Within r2SCAN+U, vanadium monoxide in Cmcm, No. 63 is found to have a shear modulus of 108 GPa and a Young's modulus of 272 GPa.
Within r2SCAN meta-GGA, Mo5TaK2Te6 (001) in Pm, No. 6 is found to have a surface energy of 0.16 J/m2.
Experimentally, ZnO (P63mc) has a volume of 11.90 Å³/atom (293 K, diffraction). Within r2SCAN meta-GGA, SOD-zinc oxide is found to have a volume of 14.5 Å³/atom.
The (112) surface of La6Rh5 in Pnnm was studied in r2SCAN meta-GGA, where its work function equals 2.86 eV.
The (10-13) surface of WSeS in P31c was studied in r2SCAN+rVV10 (remark: may be polar), where its surface energy equals 1.05 J/m2.
Zr2Li2O3 in R-3m, No. 166 was studied in r2SCAN meta-GGA, where its net magnetic moment equals 0.00 μB/atom.
Within r2SCAN meta-GGA, hexagonal SnFe3 is found to have a bulk modulus of 117 GPa.
Within rev-vdW-DF2, Rh3Mg2Lu2Te8 in R-3m, No. 166 is found to have a density of 7.44 g/cm³, an energy above competing phases of 88 meV/atom and a states at Fermi level of 0.23 per eV per atom.